| formula | space group | case | experimental value | theory | remark | result |
|---|---|---|---|---|---|---|
| CaMgSe2 | P4/mmm | - | - | optB88-vdW | - | calculated smallest direct gap 1.446 eV |
| Y2BiSbS6 | Pm | - | - | LDA | doubtful: it includes the strain energy of another functional's geometry | energy of mixing from YSbS3 and YBiS3 in the P21/m structure -0.359 meV/atom |
| In2SeBrCl3 | Fmm2 | - | - | MACE-MPA-0 (machine-learned potential) | - | highest zone-centre vibration of the computed cell 240.7 cm⁻¹; energy of mixing from In2SeCl4 and In2SeBr4 in the I4/mmm structure 2.601 meV/atom |
| RhPt2Zn | P4/mmm | - | - | r²SCAN | - | formation energy -0.31 eV per atom |
| stannite Cu2ZnSiTe4 | I-42m | - | - | HSE06 | - | volume 26.9 Å³ per atom |
| AgIn5S4Se4 | P-42m | - | - | PBEsol | - | shear modulus (Hill average) 14.63 GPa; Young's modulus (Hill average) 37.74 GPa; elastic constant C11 45.24 GPa; elastic constant C12 30.51 GPa; elastic constant C13 21.69 GPa; elastic constant C33 36.16 GPa |
| Ba2Pd2SiGe5 | Amm2 | +3.6% shear strain between [010] and [100] | - | HISS | doubtful | energy relative to the unstrained cell 1.529 meV/atom |
| CeScSi | I4/mmm | - | - | PBEsol+SOC | - | net magnetic moment 0.28 μB per atom |
| β-PbO2 | P4_2/mnm | -1.2% biaxial strain in the (100) plane | - | QSGW | doubtful: the step to a band edge, which was taken from another method's bands, may not hold here | calculated smallest direct gap 0.811 eV |
| MgWS4 | P2/c | -1.5% biaxial strain in the (100) plane | - | PBEsol | - | energy relative to the unstrained cell 2.758 meV/atom; mean in-plane stress, positive in tension -1.470 GPa |
| CoAs2 | P2_1/c | +0.5% uniaxial strain along [010] | unstrained CoAs2 (P21/c): band gap 0.35 eV (thermal gap, approximate) | r²SCAN+rVV10 | - | calculated smallest direct gap 0.304 eV |
| Au2Al | P-62m | - | Au2Al (phase not stated): band gap 0 eV (metallic, no gap) | HSE06 | - | calculated band gap 0.00 eV |
| Ba3HfTi2O9 | P-3m1 | - | - | PBEsol | - | shear modulus (Hill average) 112.1 GPa; Young's modulus (Hill average) 277.5 GPa; elastic constant C11 326.7 GPa; elastic constant C12 102.2 GPa; elastic constant C13 101.2 GPa; elastic constant C33 325.3 GPa |
| Pd2B | C2/m | - | Pd2B (Pnnm): volume 12.47 Å³/atom (diffraction) | PBEsol | - | volume 11.7 Å³ per atom |
| D03 Fe3Ge | - | +1% biaxial strain in the (110) plane | - | PBEsol | without LO-TO splitting | highest zone-center phonon frequency 269 cm⁻¹ |
| Si4GeSn3 | Pmm2 | +1.6% biaxial strain in the (010) plane | - | r²SCAN | - | lowest optical phonon at the zone centre (negative if imaginary) 69.88 cm⁻¹ |